DFT results

[DFT-PBE] Pt2 Rh1, (0001) film, about 14 Å thick ({111} on the underlying cubic axes), with Ni for the outermost Pt: theoretical band gap = 0.00 eV
[DFT (r2SCAN)] Al3GaAs2Sb2 [Pm]: theoretical band gap = 0.44 eV
[DFT-PBE] (010)-oriented Ta1 Ti1 surface [Cmmm], 9.3 Å film: theoretical band gap = 0.00 eV
[hybrid DFT (HSE06)] In1 N6 Sc2 Y3, (010) film, about 7 Å thick ({110} on the underlying tetragonal axes), with Ga for the outermost Y (remark: doubtful: the step to a band edge, which was taken from another method's bands, may not hold here): theoretical band gap = 0.00 eV
[r2SCAN+D3(BJ)] Ga5 In1 Te6 [Cm], sheet, 2 layers: theoretical band gap = 1.26 eV
[HSE06@PBE] As1 Cd1 [Pbca]: theoretical band gap = 0.60 eV
[DFT-PBEsol] Nb2W3 [C2/m], (110) surface, 4.3 Å film: theoretical band gap = 0.00 eV
[PBE+D3(BJ)] C2 Ga13 [R3̄m]: theoretical band gap = 0.00 eV
[revPBE+D3(BJ)] In1 Sb1 Se1 Te2 [R3m], sheet, 3 layers: theoretical band gap = 0.27 eV
[DFT (r2SCAN)] Ca2MgCdF8 [Pmm2]: theoretical band gap = 5.46 eV
[PBE+U] (001)-oriented zinc metastannate surface [C2/m], 5.9 Å film: theoretical band gap = 2.04 eV [experiment: bulk ZnSnO3 (R-3): band gap 3.7 eV (powder, optical absorption)]
[DFT-PBEsol] SnGe [P63/mmc]: theoretical band gap = 0.00 eV
[PBE0] Ga1 Se4 V1 [C2]: theoretical band gap = 1.38 eV
[DFT (r2SCAN)] VCoSi [Pnma]: theoretical band gap = 0.00 eV
[DFT (LDA)] Ge1 Mg1 Mn6 Sn5 [P6mm]: theoretical band gap = 0.00 eV
[PBE+D3(BJ)] NbW2S3Se3 [Cm], sheet, 1 layer: theoretical band gap = 0.00 eV
[HSE06@PBE] (010)-oriented ordered Na₀.₅Li₀.₅SbSe₂ surface [Cm], 11.5 Å film: theoretical band gap = 0.91 eV
[DFT (r2SCAN)] B2 Co2 Fe1 Mn1 [Fmm2]: theoretical band gap = 0.00 eV
[rev-vdW-DF2] Br2 Cr2 O1 S1, sheet: theoretical band gap = 0.32 eV
[DFT (LDA)] HfTiSe2Te2 [P2/m], sheet, 1 layer: theoretical band gap = 0.00 eV
[DFT (LDA)] (112̄0)-oriented ordered Cd₀.₅Hg₀.₅Se surface [P3m1], 6.6 Å film: theoretical band gap = 1.23 eV
[hybrid DFT (HSE06)] CuInTe2 [P-4m2], sheet, 1 layer: theoretical band gap = 1.77 eV [experiment: CuInTe2 (I-42d): band gap 0.97 eV (single crystal, 300 K, direct, n-type, In-annealed, optical absorption)]
[DFT-PBEsol] (010)-oriented β-pentalithium aluminate surface, 9.6 Å film: theoretical band gap = 3.26 eV
[PBE+D2] tetragonal stannous oxide: theoretical band gap = 0.00 eV [experiment: band gap 0.7 eV (indirect, optical absorption)]